compound & symmetry & system & method & remark & result & experimental value \\
\hline
nickel diselenide (NiSe$_{2}$) & #164 & -2.4% (0001) biaxial strain & r2SCAN+D3(BJ) & without LO-TO splitting & maximum zone-center phonon frequency (no LO-TO splitting) 290 cm-1 & - \\
Ruddlesden–Popper K$_{2}$SrTa$_{2}$O$_{7}$ & - & - & DFT (r2SCAN) & - & atomic volume 14 Å^3/atom & volume 14.42 Å³/atom (diffraction) \\